Calculated properties

compound  symmetry  lab value  theory  c33 [GPa]  c44 [GPa]  c66 [GPa]
famatinite-type Cu₃SbSe₄  -  -  r²SCANh  87.8  37.9  38.1
bixbyite yttrium oxide  -  C44 67 GPa (cubic, single crystal, 298 K)  DFT-LDA  233  76.5  76.5
fcc iridium  #225  C44 256 GPa (single crystal, 300 K)  OFR2  636  274  274
hexagonal pentatitanium trisilicide  -  C33 268 GPa (hexagonal Ti5Si3, 298 K), C44 93 GPa (hexagonal Ti5Si3, 298 K), C66 89.3 GPa (single crystal, rectangular parallelepiped resonance)  HSEsol  327  114  103
fluorite-type AuGa₂  -  -  optB88-vdW  77.6  19.9  19.9
beta-gallium oxide  #12  -  optB88-vdW  313  48.0  89.9
dwornikite (NiSO₄·H₂O)  -  -  BLYP  83.1  30.6  33.6
barium magnesium fluoride (BaMgF₄)  #36  -  DFT (PBEsol)  95.7  22.2  30.7
alpha-MoSi2  I4/mmm  C33 514.5 GPa, C44 204.2 GPa, C66 193.6 GPa  DFT-LDA  538  209  205
layered perovskite distrontium ruthenate  #139  C33 257.2 GPa (tetragonal layered perovskite, single crystal, 4 K, resonant ultrasound spectroscopy), C44 65.7 GPa (300 K, resonant ultrasound spectroscopy), C66 65.5 GPa (tetragonal layered perovskite, single crystal, 4 K, resonant ultrasound spectroscopy)  PBE+D3  244  62.6  58.6
matlockite-type strontium fluorochloride  -  C33 76.8 GPa (ultrasonic and Brillouin scattering), C44 28.7 GPa (ultrasonic and Brillouin scattering), C66 31.5 GPa (ultrasonic and Brillouin scattering)  HSEsol  78.9  29.8  32.2
cattierite (cobalt disulfide)  -  -  RPBE  188  67.8  67.8
Ca5(PO4)3F  P63/m  C33 185 GPa (fluoroapatite, single crystal), C44 41.5 GPa (fluorapatite, single crystal, 298 K, natural crystal, ultrasonic pulse superposition), C66 50.87 GPa (fluorapatite, single crystal, 298 K, natural Durango crystal, adiabatic, ultrasonic pulse superposition)  r²SCANh  196  36.3  52.4
CuInTe2  I-42d  -  revTPSS  63.4  27.1  27.7
3C-silicon carbide  -  C44 256 GPa (cubic)  revTPSS  388  246  246
CeCoIn₅  #123  -  vdW-DF2  81.6  21.5  32.1